Simulation summary

LDA run on PbSnP2 in R3m finished: cell volume per atom = 30 Å³ per atom
PET-OMAD-S+D3(BJ) (machine-learned potential) run on InGa4N5 in I-4m2, no. 119 finished: cell volume per atom = 12 Å³ per atom
PBE run on MoTaN2 in P4/mmm, no. 123 finished: cell volume per atom = 10 Å³ per atom
PET-OMat-S (machine-learned potential) run on FeO in C2/m, no. 12 finished: cell volume per atom = 12 Å³ per atom [observed: FeO (R-3m): volume 10.07 Å³/atom (8 K, diffraction)]
rigid-ion Morse (force field) run on SiO2 in P6222, no. 180, +1.2% biaxial strain in the (10-10) plane finished: cell volume per atom = 14 Å³ per atom [observed: unstrained SiO2 (P6222): volume 13.23 Å³/atom (diffraction)]
SevenNet-l3i5 (machine-learned potential) run on SrCaRu2O6 in I-42m, no. 121, +3% biaxial strain in the (001) plane finished: cell volume per atom = 12 Å³ per atom
vdW-DF-cx run on LiNbSe3 in R-3c, no. 167, at 1 GPa finished: cell volume per atom = 22 Å³ per atom
PET-OMat-S (machine-learned potential) run on InGa3P3Sb in Pmm2, -1.2% uniaxial strain along [100] finished: cell volume per atom = 24 Å³ per atom
PET-OMat-S (machine-learned potential) run on W2C in P-31m, no. 162, -1.2% biaxial strain in the (10-10) plane finished: cell volume per atom = 13 Å³ per atom
CHGNet 0.3.0+D3(BJ) (machine-learned potential) run on Cd2Zn3S3Te2 in R3m, no. 160, -1% biaxial strain in the (11-20) plane finished: cell volume per atom = 25 Å³ per atom
PBEsol run on Li2HfO3 in C2/m, no. 12 finished: cell volume per atom = 10 Å³ per atom
PBEsol run on CaPbTi2O6 in I-42m, no. 121 finished: cell volume per atom = 12 Å³ per atom
Tersoff (force field) run on SiGe in P-6m2, no. 187, at 1 GPa finished: cell volume per atom = 21 Å³ per atom
r2SCAN run on Ag3Au2InSn2 in Pm, -0.8% uniaxial strain along [001] finished: cell volume per atom = 21 Å³ per atom
PBEsol run on CoNiAl2 in Cmmm, no. 65, +1% biaxial strain in the (001) plane finished: cell volume per atom = 12 Å³ per atom
MACE-MPA-0 (machine-learned potential) run on KNbO2S in P4mm, +4.5% biaxial strain in the (001) plane finished: cell volume per atom = 21 Å³ per atom
GFN1-xTB (tight binding) run on Al2PAs in P-4m2, no. 115, +2.4% biaxial strain in the (001) plane finished: cell volume per atom = 22 Å³ per atom
MACE-MPA-0 (machine-learned potential) run on filled skutterudite LaFe4P12 finished: cell volume per atom = 14 Å³ per atom [observed: volume 14.13 Å³/atom (diffraction)]
Stillinger-Weber (force field) run on zinc-blende ZnS in F-43m, no. 216, +1% uniaxial strain along [110] finished: cell volume per atom = 20 Å³ per atom [observed: unstrained ZnS (F-43m): volume 19.78 Å³/atom (diffraction)]
SevenNet-0 (machine-learned potential) run on NbMoCo4 in F-43m, -2.4% biaxial strain in the (001) plane finished: cell volume per atom = 12 Å³ per atom
GFN1-xTB (tight binding) run on SnGe9 in Imm2, no. 44 finished: cell volume per atom = 25 Å³ per atom
SevenNet-0 (machine-learned potential) run on CoPt2NiSi4 in Pm finished: cell volume per atom = 14 Å³ per atom
vdW-DF2 run on La-123 (Ba2LaCu3O7) finished: cell volume per atom = 15 Å³ per atom
RPBE run on GaAlNAs in P-6m2, no. 187 finished: cell volume per atom = 18 Å³ per atom